{"formula": "Bi4S3F6", "sg": "I-43d", "xc": "DFT (r2SCAN)", "calculated density [g/cc]": 6.45, "ΔE vs. competing phases [meV atom⁻¹]": 267, "E_coh per atom [eV atom⁻¹]": 3.27}
{"formula": "(100) Ga5O6 surface", "sg": "C2/m", "xc": "DFT (r2SCAN)", "surface energy per unit area [J/m^2]": 0.57}
{"formula": "Pt3Nb2S8", "sg": "Pbam", "xc": "hybrid DFT (HSE06)", "calculated bandgap [eV]": 0.86}
{"formula": "CdBaO2", "sg": "Pnma", "xc": "DFT (r2SCAN)", "rigidity modulus [GPa]": 40, "modulus of elasticity in tension [GPa]": 105}
{"formula": "Sc2Se3", "sg": "R-3c", "case": "neutral Se vacancy, μ_Se at the Se-rich limit", "xc": "r²SCAN+rVV10", "energy of formation [eV]": 4.39}
{"formula": "HfSi2O6", "sg": "C2/c", "xc": "DFT (r2SCAN)", "rigidity modulus [GPa]": 62, "modulus of elasticity in tension [GPa]": 155}
{"formula": "Co3Si", "sg": "P63/mmc", "case": "(0001) surface", "xc": "DFT (r2SCAN)", "surface energy per unit area [J/m^2]": 1.72}
{"formula": "CuLu3SiSe7", "sg": "P6_3", "xc": "DFT (r2SCAN)", "net spin moment [μB/atom]": 0.00}
{"formula": "VZr2CrN4", "sg": "Cm", "case": "H in an interstitial position", "xc": "DFT (r2SCAN)", "binding energy Eb of one inserted H atom [eV]": -1.83, "ΔV on adding one H atom [Å³]": 3.0, "Δμ_tot of the cell upon incorporation of a single H atom [Bohr magnetons]": -0.69}
{"formula": "AlPtTa", "sg": "P6_3/mmc", "xc": "hybrid DFT (HSE06)", "calculated bandgap [eV]": 0.00}
{"formula": "Ga3NiLa", "sg": "I4mm", "xc": "DFT (r2SCAN)", "V/N [Å^3/atom]": 18.7}
{"formula": "Ni3NaO6", "sg": "C2/m", "xc": "a learned potential, on slabs that it relaxed and DFT didn't", "area-weighted surface energy of the Wulff shape (MLIP-relaxed slabs, no DFT relaxation) [J/m^2]": 0.84, "Wulff area fraction of the main facet family from slabs relaxed with a machine-learning potential but not with DFT [%]": 39, "equilibrium morphology flatness from MLFF-optimised slabs without DFT re-optimisation": 1.91, "elongation of the Wulff construction from slabs optimized with a machine learning interatomic potential but not with DFT": 1.02, "Wulff shape sphericity (MLIP-relaxed slabs, no DFT relaxation)": 0.83}
{"formula": "AlGaSb2", "sg": "R3m", "xc": "r²SCAN+rVV10", "rigidity modulus [GPa]": 33, "modulus of elasticity in tension [GPa]": 84}
{"formula": "Be3SiPS2Br3", "sg": "I2_12_12_1", "xc": "r²SCAN+rVV10", "bulk modulus K [GPa]": 47}
{"formula": "TcSn16Zr7O47F", "sg": "Cm", "xc": "PBE0", "remark": "the magnetic order is undecided", "largest site-resolved magnetic moment [Bohr magnetons]": 2.51, "spontaneous magnetization [T]": 0.05}
{"formula": "CaGe2O5", "sg": "Pbam", "xc": "DFT (r2SCAN)", "electronic contribution to the dielectric constant from r2SCAN": 3.62}
{"formula": "GdNaI4", "sg": "P2/c", "xc": "an estimate of Ce³⁺'s light (PBEsol ΔSCF and a learned potential's force constants)", "estimated ΔE_Stokes(Ce³⁺) [eV]": 0.15, "est. emission FWHM per band (Ce³⁺ doublet, 300 K) [meV]": 149}
{"formula": "HgTa2PS2", "sg": "P-6m2", "xc": "DFT (r2SCAN)", "net spin moment [μB/atom]": 0.00}
{"formula": "Be2GeSiAs4", "sg": "P2_1", "xc": "hybrid DFT (HSE06)", "calculated Eg^dir [eV]": 1.60}
{"formula": "CuBa2O3", "sg": "Immm", "xc": "r²SCAN+rVV10", "V/N [Å^3/atom]": 16.8}
{"formula": "SrCuMgGaSe4", "sg": "I-4", "xc": "DFT (r2SCAN)", "rigidity modulus [GPa]": 18, "modulus of elasticity in tension [GPa]": 47}
{"formula": "Ir2Ca5ICl", "sg": "R3m", "xc": "DFT (r2SCAN)", "rigidity modulus [GPa]": 13, "modulus of elasticity in tension [GPa]": 34}
{"formula": "ZnRbSb", "sg": "P6_3/mmc", "xc": "DD-RSH-CAM", "calculated DD-RSH-CAM band gap [eV]": 1.47}
{"formula": "Mg2SrN2", "sg": "P-3m1", "xc": "hybrid DFT (HSE06)", "formation enthalpy [eV atom⁻¹]": -0.71}
{"formula": "(010) Ag2SrGeS4 surface", "sg": "I222", "xc": "r²SCAN+rVV10", "surface energy per unit area [J/m^2]": 0.49}
{"formula": "KY2ThSb2Te2", "sg": "R3m", "xc": "r²SCAN+rVV10", "rigidity modulus [GPa]": 27, "modulus of elasticity in tension [GPa]": 68}
{"formula": "Ta12Re4CuS4", "sg": "P-42m", "xc": "DFT (r2SCAN)", "calculated density [g/cc]": 14.71, "ΔE vs. competing phases [meV atom⁻¹]": 170, "E_coh per atom [eV atom⁻¹]": 7.13, "Fermi-level density of states [per eV per atom]": 0.71}
{"formula": "Fe", "sg": "Cm", "xc": "DFT (r2SCAN)", "largest site-resolved magnetic moment [Bohr magnetons]": 3.24, "spontaneous magnetization [T]": 2.54, "absolute value of the spin polarization at EF [%]": 62, "energy of the lowest non-ferromagnetic order relative to the ferromagnetic state [meV per magnetic atom]": 11, "measured": "Fe (bcc, Im-3m): saturation magnetisation 2.16 T (293 K); Fe (γ, Fm-3m): ordered moment 0.7 μB (for Fe, neutron diffraction)"}
{"formula": "(10-10) MoB4 surface", "sg": "P6_3/mmc", "xc": "r²SCAN+rVV10", "work function Φ [eV]": 5.36}
{"formula": "Pt3Co2Nb10", "sg": "Pmn2_1", "xc": "DFT (r2SCAN)", "net spin moment [μB/atom]": 0.02}
{"formula": "(001) Nb9Rb4O16 surface", "sg": "C2/m", "xc": "DFT (r2SCAN)", "work function Φ [eV]": 1.74}
{"formula": "YAsS", "sg": "Pnma", "xc": "DFT (r2SCAN)", "calculated density [g/cc]": 5.21, "ΔE vs. competing phases [meV atom⁻¹]": -57, "E_coh per atom [eV atom⁻¹]": 5.11, "Fermi-level density of states [per eV per atom]": 0.01}